Calculated properties

At the revPBE+D3 level, alpha-Al2O4Sr shows a cell volume per atom of 14 Å^3/atom. In the lab, Al2O4Sr (P21) shows a volume of 13.71 Å³/atom (diffraction).
According to SCAN, AsK3S11Ta2 in Cc has a cell volume per atom of 25 Å^3/atom. In the lab, it shows a volume of 24.22 Å³/atom (100 K, diffraction).
At the PBE+D3 level, CsCl-type MgY shows a cell volume per atom of 26 Å^3/atom. As measured, it has a volume of 27.65 Å³/atom (diffraction).
According to HSEsol, FeSi-type ReSi has a cell volume per atom of 13 Å^3/atom. As measured, it has a volume of 13.61 Å³/atom (diffraction).